Computed values

Ga2SnGeO7 (Cm)
functional: r2SCAN
effective mass of electrons: 0.27 mₑ

hexagonal Co$_{7}$Ag (P$\bar{6}$m2)
functional: MACE-MPA-0 (machine-learned potential)
mean atomic volume: 11.8 Å3/atom

Yb2Eu2Bi2O (I4/mmm), +4.5% biaxial strain in the (001) plane, other dimensions held
functional: MACE-MPA-0 (machine-learned potential)
elastic strain energy: 42.01 meV/atom
mean in-plane stress (negative in compression): 4.592 GPa

tetragonal Ti$_{4}$CoAu (P4/mmm)
functional: PBEsol
enthalpy of formation: -0.34 eV/atom

trigonal CoAu$_{2}$AgIn (P3m1)
functional: vdW-DF
net spin moment: 0.24 μ_B/atom

monoclinic AgAlSnS$_{4}$ (C2)
functional: HSEsol
computed smallest valence-to-conduction band gap at the same k-point: 1.965 eV

Cs2AlGaC4O12 (P-1), +2% uniaxial strain along [100]
functional: r2SCAN
mean atomic volume: 13.5 Å3/atom

B4P3As (R3m)
functional: HSE06
computed bandgap: 1.77 eV

rhombohedral Sc$_{2}$GeO$_{4}$ (R$\bar{3}$m)
functional: PBEsol
orientationally averaged effective hole mass (harmonic average): 2.212 mₑ

orthorhombic Ta$_{3}$Cr$_{5}$ (Cmmm), +3% strain applied along the [010] axis
functional: r2SCAN
longest Cr–X distance (X = first-shell neighbor): 3.140 Å
mean ε$_{trans}$: -1.019 %

SrPdO3 (P63/mmc)
functional: PBEsol+DMFT
largest screened d-shell local moment in the paramagnetic phase: 0.023 Bohr magnetons
highest instantaneous on-site magnetic moment of the d electrons: 1.104 Bohr magnetons

monoclinic MnFe$_{2}$PtNi$_{2}$ (P2/m)
functional: GAM
density of states within about 0.2 eV of the Fermi energy: 0.665 states/eV per atom
spin polarization near the Fermi level: -50.27 %
largest on-site spin moment: 3.577 Bohr magnetons

Mn2Fe5Co (P4mm)
functional: r2SCAN
density of states within about 0.2 eV of the Fermi energy: 0.748 states/eV per atom
spin polarization near the Fermi level: -48.87 %
largest on-site spin moment: 3.163 Bohr magnetons

Ti8AsP3Sb4 (I4/mmm)
functional: WC
density of states within about 0.4 eV of the Fermi energy: 0.658 states/eV per atom

orthorhombic PdNiPtSi$_{2}$ (Pmc2$_{1}$), ε$_{biax}$ = +1.2% in the (100) plane
functional: r2SCAN+SOC
density of states within about 0.2 eV of the Fermi energy: 0.157 states/eV per atom

anatase TiO2 (I41/amd), -0.5% uniaxial strain along [100]
functional: rigid-ion Morse (force field)
mean atomic volume: 11.4 Å3/atom
observed: unstrained TiO2 (I41/amd): volume 11.35 Å³/atom (298 K, diffraction)

K2PdSe2 (Cmc21)
functional: rev-vdW-DF2
remark: doubtful: it includes the strain energy of another functional's geometry
enthalpy of formation: -0.89 eV/atom

trigonal MoW$_{2}$Se$_{3}$Te$_{3}$ (P3m1), under an applied pressure of 4 GPa
functional: r2SCAN
density of states within about 0.2 eV of the Fermi energy: 0.324 states/eV per atom

monoclinic SnNb$_{2}$O$_{6}$ (C2/c), (001) biaxial strain, ε$_{∥}$ = +4.5%, ε$_{⊥}$ = 0
functional: PBE0
computed bandgap: 3.58 eV
observed: unstrained SnNb2O6 (C2/c): band gap 2.3 eV

monoclinic RbAlP (C2/m), -1.6% strain applied along the [010] axis
functional: GLLB-SC
orientationally averaged effective hole mass (harmonic average): 0.597 mₑ

tetragonal Cs$_{2}$MnF$_{4}$ (I4/mmm)
functional: HSEsol
computed bandgap: 5.01 eV

Pb4Hf3O10 (I4/mmm), on the lattice of Ba4Hf3O10
functional: mTASK
effective mass of electrons: 0.45 mₑ

WMnFeGa (P4222), at 15 GPa
functional: PBEsol
mean atomic volume: 11.7 Å3/atom

monoclinic ScOF
functional: r2SCAN
computed bandgap: 5.02 eV

NpRh2Ge2 (I4/mmm), +1.5% biaxial strain in the (110) plane, other dimensions held
functional: r2SCAN
net spin moment: 0.87 μ_B/atom

rhombohedral ordered In$_{0.25}$Ga$_{0.75}$Se (R3m)
functional: rev-vdW-DF2
effective mass of electrons: 0.07 mₑ

cubic Ag$_{3}$Hg (Pm$\bar{3}$m)
functional: HSE06
density of states within about 0.2 eV of the Fermi energy: 0.221 states/eV per atom
mean Fermi velocity ⟨v$_{F}$⟩: 15.34 10⁵ m/s

trigonal Sc$_{2}$Se (P$\bar{3}$m1)
functional: vdW-DF3-opt1
density of states within about 0.2 eV of the Fermi energy: 1.013 states/eV per atom

SrCd2As2 (P-3m1)
functional: SevenNet-0 (machine-learned potential)
remark: without LO-TO splitting
highest-frequency Γ mode without LO–TO splitting: 150 cm⁻¹

NiAs-type PtSn, ε$_{biax}$ = +2.25% in the (11$\bar{2}$0) plane
functional: BLYP
density of states within about 0.2 eV of the Fermi energy: 0.423 states/eV per atom
mean Fermi velocity ⟨v$_{F}$⟩: 8.552 10⁵ m/s

tetragonal Ta$_{2}$W$_{2}$Cu (I4/mmm)
functional: r2SCAN
elastic stiffness c33: 297.0 GPa
elastic stiffness c44: 93.70 GPa
VRH Poisson's ratio: 0.348
v$_{L}$ (polycrystal): 4.590 km s⁻¹
polycrystalline transverse sound velocity: 2.214 km s⁻¹
elastic-constant Debye temperature T$_{D}$: 294.4 K

CrV2WN4 (P-6m2)
functional: r2SCAN
enthalpy of formation: -0.87 eV/atom